First-principles data

In experiments on BeS (ZnS type, F-43m), the density is 2.36 g/cm³. According to GGA-PBE, wurtzite BeS (P6_3mc) has a D_calc of 2.336 g/cm^3, a nearest-neighbor distance averaged over all atoms of 2.114 Å, a lattice parameter a of 3.446 Å, a c of 5.678 Å and a mean distance d_avg of the 4 nearest atoms from the S site of 2.117 Å.

At the LDA level, TaScO4 (P-4m2) shows a D_calc of 7.908 g/cm^3, a nearest-neighbor distance averaged over all atoms of 2.008 Å, a lattice parameter a of 3.462 Å, a c of 5.079 Å and a mean distance d_avg of the 8 nearest atoms from the Sc site of 2.197 Å.

In experiments on Mn3O4 (Fd-3m), a = 8.64 Å (cubic spinel (β), 1543 K). In experiments on Mn3O4 (hausmannite, I41/amd), the density is 4.84 g/cm³ (given as specific gravity). At the GGA-PBEsol level, Mn3O4 (Fd-3m) shows a D_calc of 5.507 g/cm^3, a nearest-neighbor distance averaged over all atoms of 1.952 Å, a lattice parameter a of 8.203 Å and a mean first-shell distance ⟨R⟩ for the Mn site of 1.954 Å.

At the r2SCAN+rVV10 level, NbWSTe3 (P3m1) shows a D_calc of 7.856 g/cm^3, a nearest-neighbor distance averaged over all atoms of 2.665 Å, a lattice parameter a of 3.496 Å, a c of 13.81 Å and a mean distance d_avg of the 6 nearest atoms from the W site of 2.602 Å.

According to PBE+D3(BJ), LaVS4 (P2/m) has a D_calc of 4.537 g/cm^3, a nearest-neighbor distance averaged over all atoms of 2.370 Å, a lattice parameter a of 4.251 Å, a lattice parameter b of 3.702 Å, a c of 7.532 Å and a lattice angle β of the conventional cell of 100.8 degrees.

According to GGA-PBEsol, HgCdSe2 (P63mc) has a D_calc of 6.824 g/cm^3, a nearest-neighbor distance averaged over all atoms of 2.647 Å, a lattice parameter a of 4.329 Å, a c of 14.12 Å and a mean distance d_avg of the 4 nearest atoms from the Cd site of 2.644 Å.

According to GGA-PBE, Sn3Ti2O10 (P4_2/mnm) has a D_calc of 5.735 g/cm^3, a nearest-neighbor distance averaged over all atoms of 2.004 Å, a lattice parameter a of 4.758 Å and a c of 15.65 Å.

In the lab, NbNaO2 (P63/mmc) shows a = 2.955, c = 11.647 Å (diffraction). According to GGA-PBE, NbNaO2 (P6_3/mmc) has a D_calc of 5.519 g/cm^3, a nearest-neighbor distance averaged over all atoms of 2.203 Å, a lattice parameter a of 2.971 Å, a c of 11.64 Å and a minimum Nb–neighbor distance d_min of 2.154 Å.